First-principles data

r²SCAN+U gives Mg3BeFe4P16O48 (P2) a largest atom-resolved magnetic moment of 3.46 μ_B, a magnetisation μ_0M of 0.00 T and a lowest energy among non-FM spin configurations, referenced to FM of -2 meV per magnetic atom.

r²SCAN+D4 gives Nb2PtTe7 (C2/m) a net magnetic moment μ of 0.00 μB/atom.

r2SCAN meta-GGA gives Fe2RhPt4Cu (P4mm) a modulus of rigidity of 93 GPa and a modulus of elasticity of 245 GPa.

r2SCAN meta-GGA gives the (001) Ti6GaSb surface (Amm2) a surface energy per unit area of 1.54 J/m^2.

RPBE predicts that the (101) MnP-type PtSi surface (slab: large) has a RPBE adsorption energy of H of -0.34 eV.

r2SCAN meta-GGA gives La3BeScS7 (P63) a modulus of rigidity of 32 GPa and a modulus of elasticity of 82 GPa.

r2SCAN meta-GGA predicts that Co(H2PO2)Cl·H2O (Pbca) has a modulus of rigidity of 9 GPa and a modulus of elasticity of 23 GPa.

r²SCAN+rVV10 predicts that Rb2Ca(CO3)2 (R-3m) has an E_form of -2.21 eV/atom.

r2SCAN meta-GGA gives double perovskite Ba2ZnOsO6 a net magnetic moment μ of 0.20 μB/atom.

r2SCAN meta-GGA gives corundum-type Mg4Ta2O9 (P-3c1) a r2SCAN-calculated ε_inf of 3.58.

r²SCAN+rVV10 predicts that C3H3O3N7 (P-1) has a mean atomic volume of 10.4 Å³ per atom. Measurements on it find a volume of 10.86 Å³/atom (150 K, diffraction).

a fit to the RPA's screening (on r²SCAN's bands) gives ferroelectric orthorhombic HfO2 a range-separation parameter of 1.52 Å⁻¹.

r²SCAN+U gives NaCuO (I4/mmm) a crystal density of 3.80 g cm⁻³ and a formation energy with respect to competing phases of -57 meV/atom.

HSE06 hybrid DFT gives Ga4Ge2O8(OH)F3 (Pc) a calculated band gap of 5.00 eV.

r2SCAN meta-GGA gives InTaO3 (C2/m) a mean atomic volume of 17.0 Å³ per atom.

r2SCAN meta-GGA predicts that Os2Ir (Cmcm) has a crystal density of 22.53 g cm⁻³, a formation energy with respect to competing phases of 4 meV/atom, a cohesion energy of 7.79 eV/atom and a Fermi-level density of states of 0.64 per eV per atom.

r²SCAN+rVV10 predicts that BaLa5Se8 (I-4) has a modulus of rigidity of 30 GPa and a modulus of elasticity of 79 GPa.

r2SCAN meta-GGA predicts that Zn2TiON2 (Cmc21) has a bulk modulus B of 131 GPa.

r²SCAN+rVV10 gives Y2RhGa (Fm-3m) a mean atomic volume of 21.2 Å³ per atom.

r²SCAN+U gives BiCu2O4 (I41/a) a modulus of rigidity of 49 GPa and a modulus of elasticity of 133 GPa.

the study of adsorption in BEEF-vdW (on RPBE's structures) gives the (001) Ti2CN surface (P4/mmm) a BEEF-vdW error estimate for E_ads(H) of 0.11 eV, a BEEF-vdW ensemble spread in ΔE_ads(OH) of 0.27 eV and a standard deviation of E_ads(H) − E_ads(OH) over the BEEF-vdW ensemble of 0.34 eV.

r2SCAN meta-GGA predicts that kyanite (Al2SiO5) (P-1) has a r2SCAN-calculated ε_inf of 2.92.

HSE06 hybrid DFT gives CoSiO3 (Pbca) a mean atomic volume of 10.8 Å³ per atom. Experiment gives it a volume of 10.62 Å³/atom (diffraction).

r2SCAN meta-GGA predicts that Mn2GaAl (Pmmm) has a mean atomic volume of 14.0 Å³ per atom.